Calculated properties

Within r²SCAN+U+rVV10 shifted to the HSE06 gap, the cesium cobalt bromide Cs2CoBr4 (space group P21/m) is found to have a long-wavelength refractive index of 1.72, an optical dielectric constant of 2.97, an index of refraction n for 589 nm light of 1.76, an optical anisotropy Δn in the long-wavelength limit of 0.005, an optical anisotropy Δn (589 nm) of 0.006 and an Abbe's number of 32.

Within r2SCAN meta-GGA, SrGeOS (space group Pbcm) is found to have an electron density-of-states effective mass of 0.80 m_0, a Nc at 300 K of 1.8e+19 per cm³, an energy offset of the second conduction band from the first of 0.47 eV, an effective hole mass of 2.2 m_0, a density of states effective mass of holes of 3.8 m_0 and a valence-band effective DOS at 300 K of 1.9e+20 per cm³.

Within r²SCAN+rVV10, Ca4SbS2 (space group Cmcm) is found to have a b-axis hole effective mass of 1.8 m_0, a hole effective mass along [100] of 3.9 m_0 and an effective mass of holes in the c direction of 4.8 m_0.

Within r²SCAN+rVV10, the cesium scandium chromium selenide Cs3Sc2CrSe6 (space group C2/m) is found to have an electric field gradient Vzz at Sc of 0.80 ×10²¹ V/m², a quadrupole asymmetry parameter for scandium of 0.10, a Sc quadrupolar coupling constant CQ (absolute value) of 4.27 MHz, a highest pure quadrupole resonance frequency of scandium of 0.914 MHz, an electric field gradient Vzz at Cr of -0.31 ×10²¹ V/m² and a quadrupole asymmetry parameter for chromium of 0.75.

intermetallic Sc4Cu2ZnAl (space group R-3m) was studied in r2SCAN meta-GGA, where its bulk modulus B equals 88 GPa.

Within r2SCAN meta-GGA, the lithium copper plutonium selenide LiCuPuSe3 (space group Cmcm) is found to have an electron density-of-states effective mass of 8.9 m_0, a Nc at 300 K of 6.7e+20 per cm³, a gap to the next-higher conduction band in the same spin channel of 0.00 eV, an effective hole mass of 4.2 m_0, a density of states effective mass of holes of 5.7 m_0 and a valence-band effective DOS at 300 K of 3.4e+20 per cm³.

the yttrium silver oxide YAgO2 (space group P63/mmc) was studied in r²SCAN+SOC, where its spin splitting ΔEVB equals 0.00 meV, its valence-band spin-splitting constant equals 0.00 eV Å, its spin splitting of the conduction band equals 0.00 meV and its SOC-induced spin-splitting parameter α (conduction band) equals 0.00 eV Å.

YRh2B2 (space group Fddd) was studied in r2SCAN meta-GGA, where its ε2^inter(3 eV) equals 13 and its ε2^inter(5 eV) equals 8.5.

Within r2SCAN meta-GGA, the tungsten iron boride WFeB (space group Pnma) is found to have a B quadrupolar coupling constant CQ (absolute value) of 0.187 MHz and a highest pure quadrupole resonance frequency of boron of 0.104 MHz.

Within r2SCAN meta-GGA, the potassium sodium magnesium hydride KNaMgH4 (space group Cmcm) is found to have an energy separation ΔE to the next valence band of 0.00 eV.

chromium phosphate (space group Pnma) was studied in HSE06 hybrid DFT, where its max. abs. magnetic moment per Cr atom (within atomic spheres) equals 2.42 μB. In the lab, CrPO4 (Cmcm) shows an ordered moment of 2.55 μB (for Cr, 5 K, powder neutron diffraction).

the palladium platinum germanide PdPtGe2 (space group Pmn21) was studied in r2SCAN meta-GGA, where its formation energy per atom equals -0.46 eV atom⁻¹.